DFT results

| compound | symmetry | system | method | remark | result | experiment |
|---|---|---|---|---|---|---|
| LiCo$_6$P$_4$ | P$\bar{6}$m2 | +4.5% biaxial strain in the (10-10) plane, other dimensions held | PBE | - | computed E$_{gap}$ 0.00 eV | - |
| InAlO$_3$ | C2/m | +4.5% uniaxial strain along [001], other dimensions held | PBEsol | - | average nearest-neighbor distance ⟨d$_{NN}$⟩ 1.872 angstrom; shortest Al–X distance (X in the first shell) 1.789 angstrom; d$_{max}$ from Al to its first coordination shell 1.839 angstrom | - |
| In$_2$GaAs$_3$ | P6$_3$mc | - | PBE0 | - | computed E$_g$^dir 0.362 eV | - |
| Pb$_2$TiHfO$_6$ | Amm2 | at 3 GPa | PBE | - | mean atomic volume 13.4 Å3/atom | - |
| cubic perovskite BaNbO$_3$ | Pm$\bar{3}$m | +1.5% uniaxial strain along [110] | PBE | - | density 6.559 g/cm3; average nearest-neighbor distance ⟨d$_{NN}$⟩ 2.230 angstrom; shortest O–X distance (X in the first shell) 2.054 angstrom; d$_{max}$ from O to its first coordination shell 2.070 angstrom; mean strain normal to the load axis -0.421 % | - |
| GeCO$_4$ | C2 | - | PBE | - | computed E$_{gap}$ 2.52 eV | - |
| LaCrGe$_3$ | P6$_3$/mmc | -2% biaxial strain in the (0001) plane | PBEsol | - | density of states N(E) averaged over approximately E$_F$ ± 0.2 eV 0.364 states/eV per atom; spin polarization ratio near the Fermi energy -62.14 %; largest atomic spin magnetic moment 1.352 μB; total energy per atom referenced to zero strain 13.41 meV atom⁻¹; mean in-plane normal stress in the tension-positive convention -5.891 GPa | unstrained LaCrGe3 (hexagonal perovskite, P63/mmc): ordered moment 1.4 μB (for Cr, 5 K, neutron powder diffraction) |
| alpha-LiBO$_2$ | - | at 6 GPa | GLLB-SC | doubtful | harmonic mean of the directional hole effective masses 3.180 m0 | - |
| AuO$_2$ | Fd$\bar{3}$m | - | PBE | doubtful | mean atomic volume 17.1 Å3/atom | - |
| TiWMoC$_2$ | R3m | - | PBEsol | - | mean atomic volume 11.4 Å3/atom | - |
| ordered Ge$_{0.25}$Si$_{0.75}$ | Pmn2$_1$ | - | GFN1-xTB (tight binding) | without LO-TO splitting | highest optical phonon frequency at Γ 436 cm^-1 | Ge0.25Si0.75 (diamond-type random alloy, Fd-3m): highest zone-centre phonon 502 cm⁻¹ (film, 300 K, Raman scattering) |
| Mn$_2$FeCo$_3$Ni$_6$ | Pmm2 | +0.8% biaxial strain in the (001) plane | PBE | - | unit-cell parameter a 3.575 angstrom; b-axis length 3.578 angstrom; length of lattice vector c 10.62 angstrom; density 8.497 g/cm3; average nearest-neighbor distance ⟨d$_{NN}$⟩ 2.499 angstrom; shortest Mn–X distance (X in the first shell) 2.491 angstrom | - |
| MnS | Fm-3m | - | LDA | not the ground state | density of states N(E) averaged over approximately E$_F$ ± 0.2 eV 0.716 states/eV per atom; Fermi velocity averaged over the Fermi surface 5.501 10⁵ m/s; spin polarization ratio near the Fermi energy -26.86 %; largest atomic spin magnetic moment 3.544 μB | ordered moment 4.54 μB (for Mn, at 4.2 K, by neutron diffraction) |
| NiCu$_2$Al$_3$ | Fmm2 | - | LAK | - | density of states N(E) averaged over approximately E$_F$ ± 0.2 eV 0.410 states/eV per atom | - |
| Nb$_5$Al$_2$C$_3$ | R$\bar{3}$m | - | PET-OMAD-S (machine-learned potential) | - | shear modulus (VRH average) 110.6 GPa; VRH-averaged elastic modulus E 273.4 GPa; elastic modulus C$_{11}$ 299.2 GPa; elastic modulus C$_{12}$ 87.24 GPa; elastic modulus C$_{13}$ 120.6 GPa; elastic modulus C$_{33}$ 301.8 GPa | - |
| willemite-II Si$_3$N$_4$ | - | - | PBE+D3(BJ) | doubtful: it includes the strain energy of another functional's geometry | total-energy difference E − E_P31c 54.09 meV atom⁻¹ | - |
| NiCr$_2$Sn$_2$ | Pnma | - | PBE | - | magnetization M 0.00 μB/atom | - |
| MgBeSe2 | R-3m | - | PET-MAD-S 1.6 (machine-learned potential) | - | lowest optical-branch frequency at the BZ center (negative for an imaginary mode) 41.70 cm^-1 | - |
| SnGe3Si2N8 | Pm | - | SevenNet-0 (machine-learned potential) | - | mean atomic volume 12.6 Å3/atom | - |
| ZrPtSi | F$\bar{4}$3m | - | PET-OMat-S+D3(BJ) (machine-learned potential) | - | v$_L$ (polycrystal) 5.139 km/s; polycrystalline transverse sound velocity 2.648 km/s; Debye temperature from elastic constants 333.1 K | - |
| RuP$_2$ | Pnnm | on the lattice of RuAs2 | r²SCAN+rVV10 | - | compression modulus 94 GPa | - |
| Mo$_2$Re$_2$SSe$_7$ | P3m1 | at 2 GPa | r²SCAN+D3(BJ) | - | unit-cell parameter a 3.258 angstrom; length of lattice vector c 25.00 angstrom; density 8.304 g/cm3; average nearest-neighbor distance ⟨d$_{NN}$⟩ 2.493 angstrom; shortest Re–X distance (X in the first shell) 2.494 angstrom; d$_{max}$ from Re to its first coordination shell 2.522 angstrom | - |
| ThRu$_3$Si$_2$ | P6/mmm | - | PET-MAD-S 1.6 (machine-learned potential) | - | ΔE$_f$ -0.76 eV per atom | - |
| MoNbTe4 | - | sheet | PBEsol | - | work function φ 5.04 eV | - |